First-principles data

DFT (PBEsol) predicts that hexagonal beryllium monoxide (P63/m) has a transverse wave speed cT in a polycrystalline solid of 6.216 km s⁻¹ and an elastic Debye temperature θD of 1022 K. As measured, BeO (P63mc) has a Debye temperature of 1173 K. As measured, BeO (wurtzite, P63mc) has a transverse speed of sound of 7.279 km/s (298 K, Hill average of single-crystal elastic constants, ultrasonic pulse).
HSE06 hybrid DFT gives WC-type tantalum(III) nitride (-0.75% biaxial strain in the (10-10) plane) a lowest zone-center optical phonon frequency (negative if imaginary) of 549.2 1/cm.
DFT-LDA gives rhombohedral Na2TlInF6 (R3) (remark: doubtful: it includes the strain energy of another functional's geometry) a ΔEf of -2.62 eV/atom.
DFT (PBEsol) predicts that scheelite hafnium germanate (+2.4% biaxial strain in the (001) plane) has an average volume per atom of 10.6 Å³/atom. Measurements on unstrained HfGeO4 (I41/a) find a volume of 10.34 Å³/atom (diffraction).
evGW0@PBEsol gives ZnIn2SiN4 (I-42m) a calculated band gap of 2.09 eV.
r2SCAN meta-GGA gives rhombohedral Ba4N2HI (R-3m) (+1.5% uniaxial strain along [0001]) a lattice parameter a of 4.103 Å, a lattice constant c of 46.33 Å, a D_calc of 5.202 g/cm3, a mean NN distance of 2.937 Å, a smallest first-neighbour distance of iodine of 3.661 Å and a longest I–neighbour distance in the first coordination sphere of 3.661 Å.
HSE06 hybrid DFT gives Ruddlesden–Popper Sr3Ti2O7 (I4/mmm) a calculated minimum direct band gap of 3.765 eV.
N12 gives BaPbTi2O6 (Pmm2) a ΔEf of -2.67 eV/atom.
rVV10 predicts that monoclinic GaBiIn2S6 (Cm) (remark: doubtful: the cell and its end members may not have kept one structure) has an energy relative to the composition-weighted average of BiInS3 and GaInS3 in their Cmc21 forms of 72.06 meV per atom.
PET-MAD-S 1.6 (machine-learned potential) gives trigonal Mg3Cd2HgSe6 (P3m1) a Hill shear modulus of 16.89 GPa, an E_VRH of 45.35 GPa, a c11 of 71.88 GPa, a c12 of 38.59 GPa, a c13 of 33.46 GPa and a c33 of 76.78 GPa.
r2SCAN meta-GGA gives monoclinic ordered Zr0.75Ti0.25Se0.5Te1.5 (P2/m) a density of electronic states g(E) within roughly 0.4 eV on either side of the Fermi level of 0.296 states/eV per atom.
r2SCAN meta-GGA predicts that tetragonal La2BiO2 (I4/mmm) has an average volume per atom of 23.6 Å³/atom.
HSE06 hybrid DFT predicts that orthorhombic InBiOTe (Cmme) (at 1.5 GPa) has a calculated band gap of 0.00 eV.
DFT-LDA predicts that AlBN2 (Pc) (+0.5% uniaxial strain along [001]) has a calculated minimum direct band gap of 3.062 eV.
r2SCAN meta-GGA gives tetragonal SrMn2Sb2 (I4/mmm) (at 0.5 GPa) a magnetization M of 0.00 μB/atom.
r2SCAN+rVV10 gives monoclinic Ti2Bi5S12 (C2/m) an average volume per atom of 23.8 Å³/atom.
r2SCAN meta-GGA predicts that orthorhombic ScPdAg (Fmm2) has an average volume per atom of 17.7 Å³/atom.
PET-MAD-S 1.6 (machine-learned potential) predicts that tetragonal NaBaSeF (P4/nmm) has a bulk elastic modulus of 38 GPa.
DFT-LDA predicts that rhombohedral ordered ZnS0.75Te0.25 (R3m) has an average volume per atom of 20.7 Å³/atom.
PET-MAD-S 1.6 (machine-learned potential) gives cubic RbNaS (F-43m) (remark: without LO-TO splitting) a maximum zone-center phonon frequency (no LO-TO splitting) of 173 1/cm.
vdW-DF-cx predicts that orthorhombic Au2SiTe3 (Cmc21) has a calculated band gap of 0.32 eV.
vdW-DF predicts that trigonal ZrV2S3Se3 (P3m1) has a magnetization M of 0.24 μB/atom.
HSE06 hybrid DFT gives hexagonal Nd2AuZnSi2 (P-6m2) (at 2 GPa) (remark: doubtful: the run may have ended in a false, metastable or unconverged electronic or spin state) an average volume per atom of 22.4 Å³/atom.
MACE-MPA-0 (machine-learned potential) predicts that orthorhombic Ga2AlP2Sb (Imm2) has an average volume per atom of 23.5 Å³/atom.
DFT (PBEsol) gives monoclinic Zr2CrMnFe2 (C2/m) a density of electronic states g(E) within roughly 0.4 eV on either side of the Fermi level of 1.113 states/eV per atom, a DOS spin polarization near EF of -9.17 %, a Hill shear modulus of 57.96 GPa, an E_VRH of 156.9 GPa, an ω_max(Γ) of the simulation cell of 328.9 1/cm and a maximum spin magnetic moment on a single atom of 1.298 Bohr magnetons.
r2SCAN meta-GGA gives Ta3Nb5Pt2 (Amm2) (+3.6% shear strain between [010] and [100]) a mean NN distance of 2.755 Å, a smallest first-neighbour distance of platinum of 2.737 Å and a longest Pt–neighbour distance in the first coordination sphere of 3.056 Å.
r2SCAN meta-GGA gives paramontroseite vanadium(IV) oxide (+1.2% biaxial strain in the (010) plane) a lattice parameter a of 9.397 Å, a lattice constant b of 2.829 Å, a lattice constant c of 4.865 Å, a D_calc of 4.259 g/cm3, a mean NN distance of 1.853 Å and a smallest first-neighbour distance of oxygen of 1.847 Å. Measurements on VO2 (Pnma) find a = 9.39, b = 2.93, c = 4.89 Å (diffraction, on the paper's own axes). Measurements on unstrained VO2 (paramontroseite, orthorhombic, Pnma) find a density of 4 g/cm³.
HSE06 hybrid DFT gives orthorhombic Nb11Os (Immm) (at 12 GPa) a density of electronic states g(E) within roughly 0.4 eV on either side of the Fermi level of 0.848 states/eV per atom.
HSE06 hybrid DFT predicts that orthorhombic CaAuLi (Imm2) (on the lattice of CaAuAg) (remark: without LO-TO splitting) has a maximum zone-center phonon frequency (no LO-TO splitting) of 335 1/cm.
vdW-DF2 predicts that cubic K2NaCaF6 (Fm-3m) (at 6 GPa) (remark: without LO-TO splitting) has a maximum zone-center phonon frequency (no LO-TO splitting) of 518 1/cm.
SevenNet-l3i5 (machine-learned potential) predicts that Ta3V2CN4 (P3m1) (remark: without LO-TO splitting) has a maximum zone-center phonon frequency (no LO-TO splitting) of 785 1/cm.
HSE06 hybrid DFT predicts that antiperovskite Sc3InN (Pm-3m) (remark: without LO-TO splitting) has a maximum zone-center phonon frequency (no LO-TO splitting) of 478 1/cm.